DFT (PBEsol) gives Al4Y3N7 (C2/m) a CBM effective mass of 0.35 m_0.

PBE+U gives NbNi4Li3O8 (C2/m) a total magnetic moment per atom of 0.0 μB/atom.

r2SCAN meta-GGA gives Ni3CoGe2Si2 (Pm) (on the lattice of CoPt3Ge2Si2) a density of states N(E) averaged over approximately EF ± 0.2 eV of 0.387 states/eV per atom.

DFT (PBEsol) gives NiCo2Fe2 (R3m) (-1.5% uniaxial strain along [11-20]) a total magnetic moment per atom of 1.7 μB/atom.

DFT (PBE) predicts that AlB2N3 (Cm) (+2% uniaxial strain along [001], other dimensions held) has a lowest optical phonon frequency at Γ (imaginary shown as negative) of 170.5 cm⁻¹ and a mean electronic dielectric constant ε∞ of 4.864.

DFT (PBEsol) gives Mo2Cu (P-3m1) (on the lattice of Co2Cu) a density of states N(E) averaged over approximately EF ± 0.4 eV of 0.771 states/eV per atom.

LDA (VWN) gives BiAuO2 (P4mm) (remark: doubtful) a density of states N(E) averaged over approximately EF ± 0.2 eV of 0.156 states/eV per atom.

r2SCAN+rVV10 predicts that HfMo5CN5 (P3m1) has a volume of 10 Å^3/atom.

DFT (PBE) gives Cd2RuLi (Fm-3m) (on the lattice of LiRuIn2) an avg. NN distance rNN of 2.824 Å and an average nearest-neighbor distance at the 8-coordinate Cd site of 2.824 Å.

r2SCAN meta-GGA gives AgH2N (I-4) (at 2 GPa) a density of states N(E) averaged over approximately EF ± 0.4 eV of 0.149 states/eV per atom.

DFT (PBEsol) gives LiCs2SbI6 (Fm-3m) (-0.75% biaxial strain in the (001) plane) a volume of 41 Å^3/atom.

DFT (PBE) gives Zr2Sr3O7 (I4/mmm) a CBM effective mass of 0.54 m_0.

DFT (PBEsol) gives simple cubic germanium a volume of 19 Å^3/atom. When Ge (Fd-3m) is measured, the volume is 22.63 Å³/atom (diffraction).

DFT (PBE) gives RhCo2 (P-6m2) a heat of formation of 0.0 eV/atom.

rSCAN predicts that lanthanum scandate (P3m1) has a mh* (harmonic average over directions) of 1.910 m_0.

DFT (PBEsol) gives a two-dimensional (2D) nanosheet of MoWS4 (-1.5% biaxial strain in its plane) a theoretical minimum direct energy gap of 1.843 eV.